First-principles data

According to revTPSS, a 2D sheet of orthorhombic MgSn3O4 (space group Pmm2) (2 layers) (remark: doubtful) has a valence band maximum below the vacuum level of 4.90 eV.
According to HSE06, the tetragonal Ba3Sc2O6(101) surface (space group I4/mmm) (12.1 Å film) has a valence band maximum below the vacuum level of 5.03 eV.
According to PBE0@PBE, the α-cristobalite silicon(IV) oxide(100) surface (10.1 Å film) has a valence band maximum below the vacuum level of 8.50 eV. As measured, SiO2 (amorphous) has an ionisation energy of 9.4 eV.
According to HSE06@PBE, the CuPt-ordered Al0.5Ga0.5As(11-20) surface (10.0 Å film) has a valence band maximum below the vacuum level of 5.49 eV.
According to HSE03, a 2D sheet of rhombohedral Sb2SSeTe (space group R3m) (2 layers) (remark: doubtful) has a valence band maximum below the vacuum level of 5.44 eV.
According to PBE, the tetragonal InGaAl2N4(100) surface (space group I-4) (6.9 Å film) has a valence band maximum below the vacuum level of 4.76 eV.
At the PBEsol level, the (11-20) surface of CoAlO3 (space group R-3) (9.6 Å film) shows a valence band maximum below the vacuum level of 5.93 eV.
According to HSE06@PBE, the zinc-blende cadmium monosulfide(110) surface (8.4 Å film) has a valence band maximum below the vacuum level of 6.68 eV. Experiment gives CdS (phase not stated) an ionisation energy of 6.7 eV (single crystal, (110) face, 1x1 surface).
According to PBEsol, a (0001)-oriented surface of trigonal tin(IV) oxide (SnO2) (space group P3_121) (10.4 Å film) has a valence band maximum below the vacuum level of 7.35 eV. When SnO2 (rutile, P42/mnm) is measured, the ionisation energy is 8.5 eV.
According to r²SCAN+rVV10, a 2D sheet of rhombohedral diboron trioxide (B2O3) (space group R-3c) (2 layers) has a valence band maximum below the vacuum level of 7.50 eV.
According to r2SCAN, a 2D sheet of 2H-tungsten(IV) sulfide (space group P6_3/mmc) (1 layer) has a valence band maximum below the vacuum level of 5.89 eV. In experiments on WS2 (R3m), the ionisation energy is 5.74 eV (film, 1 layer).
According to rev-vdW-DF2, a 2D sheet of orthorhombic diantimony triselenide (Sb2Se3) (space group Pnma) (2 layers) has a valence band maximum below the vacuum level of 5.33 eV. In the lab, Sb2Se3 (orthorhombic, Pbnm setting, Pnma) shows an ionisation energy of 5.13 eV ((100) face, XPS valence band edge and secondary electron cut-off).
According to PBEsol, the (010) surface of GeSi5 (space group Imm2) (11.6 Å film, hydrogen-capped) has a valence band maximum below the vacuum level of 4.55 eV.
According to rVV10, a 2D sheet of orthorhombic ordered W0.5Mo0.5O3 (space group Pmn2_1) (2 layers) has a valence band maximum below the vacuum level of 8.85 eV.
According to PBEsol, the trigonal MnHgSSe(11-20) surface (space group P3m1) (4.1 Å film) has a valence band maximum below the vacuum level of 4.95 eV.
According to HSE06, a sheet of LiCuBr2 (space group P-4m2) (2 layers) has a valence band maximum below the vacuum level of 6.69 eV.
According to HSE06@PBE, the monoclinic BaSeS(010) surface (space group Cc) (7.4 Å film) has a valence band maximum below the vacuum level of 4.42 eV.
At the HSE06 level, a (11-20) slab of gallium(III) antimonide (GaSb) (about 8 Å thick) shows a valence band maximum below the vacuum level of 5.10 eV.
At the PBEsol level, a 2D sheet of ordered HfS0.75Se1.25 shows a valence band maximum below the vacuum level of 5.74 eV.
According to r2SCAN, the beta-tritin tetranitride(0001) surface (space group P6_3/m) (6.9 Å film) has a valence band maximum below the vacuum level of 6.07 eV. In the lab, Sn3N4 (Fd-3m) shows an ionisation energy of 5.9 eV (film).
At the r2SCAN level, a (001)-oriented surface of rutile (titanium(IV) oxide) (14.6 Å film) shows a valence band maximum below the vacuum level of 6.27 eV. In the lab, the (001) surface of TiO2 (P42/mnm) shows an ionisation energy of 7.57 eV (single crystal, (001) face, UPS work function plus XPS valence-band edge).
At the HSE06@PBE level, Se_Te (site 1 of 3) in a sheet of BiSb3S3Te3 (1 in 6) (remark: doubtful) shows a valence band maximum below the vacuum level of 5.26 eV.
According to optB88-vdW, a 2D sheet of monoclinic W2MoS6 (space group Cm) (2 layers) (remark: doubtful) has a valence band maximum below the vacuum level of 5.44 eV.
According to PBE, the monoclinic ordered Hf0.5Ti0.5S2(010) surface (space group Pc) (12.4 Å film) has a valence band maximum below the vacuum level of 6.18 eV.